Calculated properties

crystal & space group & case & functional & result & experiment \\
\hline
brownmillerite Sr2In2O5 & - & uniaxial strain ε = +1.6% along [100] & DFT (r2SCAN) & lattice constant a 16.11 angstrom; b 6.030 angstrom; unit cell dimension c 5.811 angstrom; ρ_calc 5.704 g/cm^3; mean nearest-neighbour (NN) spacing 2.166 angstrom; shortest bond length from O to its first coordination sphere 2.033 angstrom & Sr2In2O5 (Ima2): a = 15.84, b = 6.049, c = 5.81 Å (diffraction, on the paper's own axes) \\
SbCrO3 & R3c & - & DFT (PBEsol) & lattice constant a 5.472 angstrom; unit cell dimension c 13.58 angstrom; ρ_calc 6.271 g/cm^3; mean nearest-neighbour (NN) spacing 1.984 angstrom & - \\
Nb5Ni intermetallic & Cmmm & pressure: 10 GPa & DFT (r2SCAN) & lattice constant a 4.490 angstrom; b 13.11 angstrom; unit cell dimension c 3.249 angstrom; ρ_calc 9.084 g/cm^3; mean nearest-neighbour (NN) spacing 2.679 angstrom; shortest bond length from Ni to its first coordination sphere 2.678 angstrom & - \\
CoNiGeSi3 & R3m & -0.8% uniaxial strain along [0001] & DFT (r2SCAN) & lattice constant a 3.820 angstrom; unit cell dimension c 18.66 angstrom; ρ_calc 5.798 g/cm^3; mean nearest-neighbour (NN) spacing 2.297 angstrom; shortest bond length from Ni to its first coordination sphere 2.332 angstrom; d_max from Ni to its first coordination shell 2.457 angstrom & - \\
La2GeMoO8 & I-4 & ε_biax = +0.8% in the (001) plane & DFT (r2SCAN) & lattice constant a 5.334 angstrom; unit cell dimension c 11.61 angstrom; ρ_calc 5.774 g/cm^3; mean nearest-neighbour (NN) spacing 1.902 angstrom; shortest bond length from Ge to its first coordination sphere 1.785 angstrom; d_max from Ge to its first coordination shell 1.785 angstrom & - \\
CaIrO3-type MgSiO3 & - & uniaxial strain ε = +1% along [010] & DFT (r2SCAN) & lattice constant a 2.684 angstrom; b 9.184 angstrom; unit cell dimension c 6.643 angstrom; ρ_calc 4.072 g/cm^3; mean nearest-neighbour (NN) spacing 1.846 angstrom; shortest bond length from Si to its first coordination sphere 1.790 angstrom & unstrained MgSiO3 (enstatite, Pbca): density 3.21 g/cm³ (specific gravity) \\
magnesium cadmium palladium silicide MgCdPd3Si & R3m & - & DFT (r2SCAN) & lattice constant a 5.467 angstrom; unit cell dimension c 11.24 angstrom; ρ_calc 8.287 g/cm^3; mean nearest-neighbour (NN) spacing 2.567 angstrom; shortest bond length from Si to its first coordination sphere 2.450 angstrom; d_max from Si to its first coordination shell 2.450 angstrom & - \\
Ga3AlP3As & R3m & - & DFT (r2SCAN) & lattice constant a 3.896 angstrom; unit cell dimension c 38.19 angstrom; ρ_calc 4.010 g/cm^3; mean nearest-neighbour (NN) spacing 2.372 angstrom & - \\
Co2AlSi2 & P-3m1 & - & DFT (r2SCAN) & lattice constant a 3.894 angstrom; unit cell dimension c 4.583 angstrom; ρ_calc 5.547 g/cm^3; mean nearest-neighbour (NN) spacing 2.270 angstrom & - \\
Sb3GaSe2S2Te2 & Cm & - & r²SCAN+D3(BJ) & lattice constant a 19.79 angstrom; b 4.007 angstrom; unit cell dimension c 6.970 angstrom; ρ_calc 5.486 g/cm^3; mean nearest-neighbour (NN) spacing 2.614 angstrom; conventional unit cell angle β 92.26 ° & - \\
YGaO2S & P4mm & - & DFT (r2SCAN) & lattice constant a 3.723 angstrom; unit cell dimension c 5.559 angstrom; ρ_calc 4.798 g/cm^3; mean nearest-neighbour (NN) spacing 2.091 angstrom & - \\
L12 AuCu3 & Pm-3m & - & DFT (r2SCAN) & lattice constant a 3.735 angstrom; ρ_calc 12.36 g/cm^3; mean nearest-neighbour (NN) spacing 2.641 angstrom & a = 3.754 Å (ordered, chemically ordered, synchrotron powder XRD) \\